DFT results

Experimentally, BeAl2O4 (Pnma) has a volume of 8.14 Å³/atom (diffraction). BeAl2O4 (Imma) was studied in DFT (r2SCAN), where its cell volume per atom equals 8.2 Å³/atom.

TiCd2 (P-3m1) (face: (0 0 1)) was studied in DFT (PBEsol), where its A({001})/A<sub>total</sub> from the Wulff construction equals 17 %.